Computed values

crystal, space group, method, highest spin moment in any atom-centred sphere [Bohr magnetons], measured
Sr2CoO3Cl, P21/m, r²SCAN+U, 2.78, "Sr2CoO3Cl (P4/nmm): ordered moment 2.82 μB (for Co, 3 K, neutron powder diffraction)"
Ag3FePd3O8, "C2/m, No. 12", r²SCAN+U, 3.96, -
Cr2Rh3Pt3, "Pmmm, No. 47", DFT-r2SCAN, 3.01, -
Sc4FePd, "C2/c, No. 15", DFT-r2SCAN, 1.65, -
Li3AmP2, "P-3m1, No. 164", DFT-r2SCAN, 6.10, -
La8FeIn2, "C2/m, No. 12", DFT-r2SCAN, 1.81, -
LaFeGaAl2, "P4/mmm, No. 123", DFT-r2SCAN, 1.33, -
NaTl3Np2Te6, C2/m, r²SCAN+rVV10, 3.35, -